DFT results

According to DFT-r2SCAN, hexagonal Hf6CoS2 in P-62m, No. 189 has a volume of 17.6 Å³ per atom.
At the HISS+SOC level, L12 HfIr3 (at 2 GPa) shows a volume of 15.0 Å³ per atom. In the lab, HfIr3 (Pm-3m) at ambient pressure shows a volume of 15.13 Å³/atom (diffraction).
According to DFT-r2SCAN, orthorhombic CuMgSe2 in Cmc21, No. 36 has a volume of 21.8 Å³ per atom.
According to DFT-r2SCAN, Hg5Se4Te in Immm has a volume of 24.7 Å³ per atom.